Ge1 Mn2 Ni4 Zn1 [C2/m] ([001] axis strained uniaxially by +1.2%) was studied in MACE-MPA-0 (machine-learned potential), where its V/N equals 12 Å^3/atom. α-hafnium was studied in RPBE, where its V/N equals 23 Å^3/atom. When Hf (P63/mmc) is measured, the volume is 22.35 Å³/atom (diffraction). Bi2 Mn1 Te4 [R-3m] was studied in LDA, where its highest spin moment of any atom equals 4.356 Bohr magnetons. Experimentally, it has an ordered moment of 4.04 μB (for Mn, 10 K, neutron powder diffraction). Within LDA, Bi1 Li2 P1 Pb1 [P4mm] is found to have a density of electronic states g(E) within roughly 0.2 eV on either side of the Fermi level of 0.371 states/eV per atom.